According to r2SCAN meta-GGA, KSbO2 (space group C2/c) has a V/N of 18.8 Å3/atom.

At the r2SCAN meta-GGA level, Ir2ScLa (space group Fm-3m) shows a V/N of 19.9 Å3/atom.

According to r2SCAN+rVV10, YAuO2 (space group R-3m) has a V/N of 16.3 Å3/atom.

According to r2SCAN meta-GGA, AlCu2RuSi (space group P4/mmm) has a V/N of 12.4 Å3/atom.

According to r2SCAN meta-GGA, MgNb2H4 (space group R-3m) has a V/N of 9.7 Å3/atom.

According to HSE06+D3, AlCdCl4 (space group P-3) has a V/N of 26.8 Å3/atom.

According to r2SCAN meta-GGA, ZnAc2GeO6 (space group Fm-3m) has a V/N of 12.4 Å3/atom.

According to r2SCAN meta-GGA, double perovskite SnMgLa2O6 has a V/N of 13.0 Å3/atom.

At the rev-vdW-DF2 level, K5Sn2Bi2H3 (space group P3m1) shows a V/N of 31.2 Å3/atom.

At the r2SCAN meta-GGA level, HfPb2O4 (space group P2_1/c) shows a V/N of 18.2 Å3/atom.

According to r2SCAN+U+rVV10, Al3CrO8H4 (space group R3m) has a V/N of 8.0 Å3/atom.

According to r2SCAN+rVV10, TlAcLa2 (space group P4_2/mmc) has a V/N of 33.7 Å3/atom.

According to HSE06+D3, Cd2CsBr5 (space group Cmmm) has a V/N of 31.1 Å3/atom.

According to DFT (PBE), PtNi2Si (space group I4/mcm) has a V/N of 12.3 Å3/atom.

According to DFT (PBEsol), Pd4Mg3Sb4 (space group P-43m) has a V/N of 21.7 Å3/atom.

According to r2SCAN+rVV10, SnHfTe4 (space group Pmn2_1) has a V/N of 33.8 Å3/atom.

According to r2SCAN+rVV10, HgAg2I4 (space group P-4m2) has a V/N of 35.1 Å3/atom. Measurements on HgAg2I4 (I-4) find a volume of 36.01 Å³/atom (diffraction).

At the r2SCAN+rVV10 level, SrCd2As2 (space group P-3m1) shows a V/N of 25.4 Å3/atom.

According to r2SCAN+rVV10, BeCs4Sb2 (space group R-3m) has a V/N of 49.1 Å3/atom.

At the HSE06 hybrid DFT level, AuRbS (space group Cmcm) shows a V/N of 31.8 Å3/atom. Measurements on it find a volume of 29.63 Å³/atom (diffraction).

According to r2SCAN+D4, AuCuH2S2 (space group Cmme) has a V/N of 16.5 Å3/atom.

At the r2SCAN meta-GGA level, RuNi2Ta2 (space group I4/mmm) shows a V/N of 14.0 Å3/atom.

At the r2SCAN+rVV10 level, Ta2SnBa3O9 (space group P6_3/m) shows a V/N of 16.1 Å3/atom.

At the r2SCAN meta-GGA level, CsBiF6 (space group R-3) shows a V/N of 18.8 Å3/atom. Measurements on CsBiF6 (R-3) find a volume of 18.78 Å³/atom (diffraction).